Computed values

compound & symmetry & case & method & remark & result & measured \\
\hline
sphalerite-type CdTe & - & uniaxial [001] strain of +1.6%, laterally clamped & r2SCAN & without LO-TO splitting & top optical phonon 133 cm-1 & unstrained CdTe (F-43m): highest zone-centre phonon 141 cm⁻¹ (Raman scattering) \\
Sb2AsPO8 & - & sheet & LDA & doubtful & electron affinity 3.16 eV & - \\
Na2SO & P-6m2 & at 5 GPa & LDA & - & calculated band gap 0.82 eV & - \\
ZnSiCl₆ & R3̄ & - & HSE06@PBE & - & calculated smallest direct gap 3.418 eV & - \\
ZrGeSiO₆ & P2 & - & PBEsol & - & volume 18.3 Å³/atom & - \\
ZrPbO₃ & P4mm & - & PBE & - & mean electron mass 0.32 m_e & - \\
h-ScN & P63/mmc & -3% uniaxial strain along [0001] & r2SCAN & doubtful: it includes the strain energy of another functional's geometry & energy relative to the unstrained cell 22.41 meV/atom & - \\
VTaLi₂O₆ & R3 & +2% [0001] uniaxial strain & optB88-vdW & - & calculated smallest direct gap 2.495 eV & - \\